Computed values

Br1 Hg2 P1 [R3m], +1.5% biaxial strain in the (0001) plane by LDA -> volume per atom 28 A^3/atom
Bi1 Fe1 O3 [R3c] by r²SCAN (remark: not the ground state; doubtful) -> volume per atom 13 A^3/atom [lab value: volume 12.36 Å³/atom (296 K, diffraction)]
Ag1 Ni1 [P-6m2] by PBE -> volume per atom 14 A^3/atom
Cs2TeSe2 [Cmc21] by PBE -> volume per atom 41 A^3/atom